First-principles data

K1 Na1 Nb1 O5 Sm1 [P4/nmm], neutral Na vacancy, simulation box of 36 atoms | r2SCAN | net spin magnetization integrated over the cell: 19 μB | largest on-site spin moment: 4.747 μB
LaCoN3 [P-1], (100) surface, 4.0 Å film | HSE06 | computed Eg (direct): 1.760 eV
Co1 La8 Rh5 [I-4] | LDA | density of states N(E) averaged over approximately EF ± 0.4 eV: 0.607 states/eV per atom
A15 V3Pt [Pm-3n], Cd dopant on a Pt site, 1/8 substitution | r2SCAN | a-axis lattice constant: 4.798 Å | avg. dopant–NN distance (12 neighbors): 2.732 Å | change in cell volume per atom: 0.929 %
S2 Se1 Zn3 [P63mc], Cd dopant on a Zn site (next to 3 S and 1 Se), 1/24 substitution | HSE06 | substitution energy E_sub: 0.39 eV
Nb24Te7Br [Cmmm], far pair | PBEsol (remark: doubtful) | pair interaction energy (negative = attractive): 0.071 eV
Cu2HgSiSe4 [Pmn21], Ti substituting for Hg, 1 in 4 | HSE06 | computed occupied-unoccupied gap: 0.862 eV | net spin magnetization integrated over the cell: 2 μB | largest on-site spin moment: 1.615 μB
Ge3 O4 [P42/mbc] | r2SCAN | ΔEf: -1.50 eV/atom
MgHoSn [I4/mmm] | PBEsol (remark: doubtful) | density of states N(E) averaged over approximately EF ± 0.2 eV: 2.336 states/eV per atom
Hg1 Se2 Te2 Zn3 [P3m1] | B3LYP | computed max. energy gap near EF: 0.656 eV | computed occupied-unoccupied gap: 0.656 eV
Sb3 Sc1 Se4 Te2 [P1], neutral Te vacancy (site 1 of 2), 30 atoms per supercell, pure elements as reference | LDA (remark: doubtful: it includes the strain energy of another functional's geometry) | defect formation enthalpy ΔHf: 1.53 eV
Cs3 K1 S2 [P-4m2], Bi dopant on a S site, 1/8 substitution | r2SCAN | substitution energy E_sub: 2.95 eV
Mn2Ga2S5 [P-3m1], neutral H interstitial, 36-atom cell | r2SCAN+rVV10 (remark: not the ground state) | computed max. energy gap near EF: 0.261 eV | computed occupied-unoccupied gap: 0.000 eV; vs observed: undoped Mn2Ga2S5 (P-3m1): band gap = 1.58 eV (powder, diffuse reflectance)
Bi2 Sn1 Y4 [I-42d], Al dopant on a Sn site, 1/4 substitution | PBEsol | substitution energy E_sub: 1.24 eV
In1 Pd2 Ti2 [P4/mbm] | LDA | density of states N(E) averaged over approximately EF ± 0.2 eV: 0.874 states/eV per atom
1T-VS2 | HSE06+D3(BJ) | largest on-site spin moment: 1.202 μB